Simulation summary

With DFT-PBE, we obtain for HfZr3O8 (space group I-42m, no. 121) (+1% uniaxial strain along [001]) a cell volume per atom of 11.6 Å^3/atom.

Calculations on MoSeS (space group P-3m1, no. 164) (-1.6% biaxial strain in the (0001) plane) with PET-OMat-S+D3(BJ) (machine-learned potential) yield a cell volume per atom of 18.1 Å^3/atom.

With PET-OMat-S (machine-learned potential), we obtain for Sb2PCl (space group P3m1, no. 156) (at 6 GPa) a cell volume per atom of 23.2 Å^3/atom.

Calculations on MoP (space group P6_3/mmc, no. 194) (+2% biaxial strain in the (0001) plane) with DFT-PBEsol yield a cell volume per atom of 14.5 Å^3/atom. When unstrained MoP (P-6m2) is measured, the volume is 14.35 Å³/atom (diffraction).

Calculations on Al3GaO6 (space group R3, no. 146) with PET-OMat-S (machine-learned potential) yield a cell volume per atom of 9.1 Å^3/atom.

With MACE-MPA-0 (machine-learned potential), we obtain for SrCaAl2O6 (space group P4/mmm, no. 123) (+1.5% uniaxial strain along [001]) a cell volume per atom of 11.2 Å^3/atom.

With PBE+rVV10L, we obtain for BiSe (space group P6_3/mmc, no. 194) a cell volume per atom of 27.6 Å^3/atom. When BiSe (Fm-3m) is measured, the volume is 26.87 Å³/atom (diffraction).

With SevenNet-0 (machine-learned potential), we obtain for Sr2MgWO6 (space group I4/m) (-1.2% biaxial strain in the (001) plane) a cell volume per atom of 12.7 Å^3/atom.

Calculations on Zr2Ta (space group P3m1, no. 156) with optB88-vdW yield a cell volume per atom of 21.0 Å^3/atom.

With SevenNet-0 (machine-learned potential), we obtain for Ag2Se (space group Pn-3m, no. 224) a cell volume per atom of 31.2 Å^3/atom. Experiment gives Ag2Se (P212121) a volume of 19.80 Å³/atom (diffraction).

With PET-OMat-S (machine-learned potential), we obtain for CoCu (space group C2/m, no. 12) a cell volume per atom of 11.4 Å^3/atom.

With DFT-PBEsol, we obtain for MnFePtNi9 (space group P4mm) a cell volume per atom of 11.0 Å^3/atom.